Computed values

theta-CuAl2 (space group I4/mcm)
functional: BLYP
elastic constant C33: 132 GPa
elastic constant C44: 15.8 GPa
elastic constant C66: 30.9 GPa

TlCl (thallium chloride) (space group Pm-3m)
functional: r²SCAN0
elastic constant C33: 47.5 GPa
elastic constant C44: 9.2 GPa
elastic constant C66: 9.2 GPa
experimental value: C44 7.69 GPa (single crystal)

Na3Li(SO4)2·6H2O (space group R3c)
functional: AM05
elastic constant C33: 48.8 GPa
elastic constant C44: 13.1 GPa
elastic constant C66: 15.6 GPa

braunite Mn7SiO12
functional: LDA
elastic constant C33: 306 GPa
elastic constant C44: 88.4 GPa
elastic constant C66: 62.6 GPa

YBCO (Ba2YCu3O7)
functional: r²SCANh
elastic constant C33: 162 GPa
elastic constant C44: 59.2 GPa
elastic constant C66: 100 GPa

C15 ZrCr2
functional: PBEsol
elastic constant C33: 265 GPa
elastic constant C44: 58.9 GPa
elastic constant C66: 58.9 GPa

Ti3AlC2 MAX phase
functional: r²SCAN0
elastic constant C33: 354 GPa
elastic constant C44: 143 GPa
elastic constant C66: 172 GPa

LiCrGe2O6 pyroxene
functional: revPBE+D3
elastic constant C33: 167 GPa
elastic constant C44: 56.1 GPa
elastic constant C66: 63.4 GPa

cubic Lu2O3
functional: PBE
elastic constant C33: 228 GPa
elastic constant C44: 76.5 GPa
elastic constant C66: 76.5 GPa

wurtzite InN (space group P63mc)
functional: r²SCAN0
elastic constant C33: 250 GPa
elastic constant C44: 57.5 GPa
elastic constant C66: 63.2 GPa
experimental value: InN (P63mc): C33 265 GPa (film, grazing-incidence inelastic x-ray scattering), C44 55 GPa (film, grazing-incidence inelastic x-ray scattering), C66 58 GPa (film, grazing-incidence inelastic x-ray scattering)

spinel-type K2Cd(CN)4
functional: SCAN
elastic constant C33: 23.5 GPa
elastic constant C44: 2.6 GPa
elastic constant C66: 2.6 GPa

Cr2GeC MAX phase (space group P63/mmc)
functional: BLYP
elastic constant C33: 274 GPa
elastic constant C44: 76.5 GPa
elastic constant C66: 61.0 GPa

skutterudite CoSb3
functional: r²SCAN
elastic constant C33: 200 GPa
elastic constant C44: 57.3 GPa
elastic constant C66: 57.3 GPa

monoclinic ZnWO4
functional: r²SCAN0
elastic constant C33: 320 GPa
elastic constant C44: 71.8 GPa
elastic constant C66: 26.9 GPa

scheelite ZrGeO4
functional: PBE0
elastic constant C33: 325 GPa
elastic constant C44: 80.7 GPa
elastic constant C66: 111 GPa

skutterudite RhSb3
functional: MS2
elastic constant C33: 195 GPa
elastic constant C44: 50.3 GPa
elastic constant C66: 50.3 GPa

Nb2CAs MAX phase (space group P63/mmc)
functional: r²SCAN+rVV10
elastic constant C33: 379 GPa
elastic constant C44: 176 GPa
elastic constant C66: 117 GPa

rock-salt TaC
functional: OFR2
elastic constant C33: 744 GPa
elastic constant C44: 178 GPa
elastic constant C66: 178 GPa
experimental value: C44 190 GPa (B1, single crystal, neutron data)

orthorhombic perovskite NaOsO3
functional: revPBE
elastic constant C33: 248 GPa
elastic constant C44: 67.9 GPa
elastic constant C66: 70.2 GPa

cubic EuTiO3
functional: AM05
elastic constant C33: 358 GPa
elastic constant C44: 94.1 GPa
elastic constant C66: 94.1 GPa
experimental value: C44 116.3 GPa (cubic perovskite, single crystal, 288 K, resonant ultrasound spectroscopy)

filled skutterudite LaRu4Sb12
functional: HSE06+D3
remark: perhaps far from converged in the k-mesh
elastic constant C33: 249 GPa
elastic constant C44: 48.3 GPa
elastic constant C66: 48.3 GPa

La3S4 (space group I-43d)
functional: r²SCAN+D3
elastic constant C33: 124 GPa
elastic constant C44: 32.1 GPa
elastic constant C66: 32.1 GPa

Y3Fe5O12 (space group Ia-3d)
functional: revPBE+D3
elastic constant C33: 237 GPa
elastic constant C44: 65.9 GPa
elastic constant C66: 65.9 GPa
experimental value: C44 76.5 GPa (garnet)

cubic BaTiO3 (space group Pm-3m)
functional: optB86b-vdW
elastic constant C33: 308 GPa
elastic constant C44: 126 GPa
elastic constant C66: 126 GPa
experimental value: C44 108 GPa (cubic, single crystal, paraelectric phase)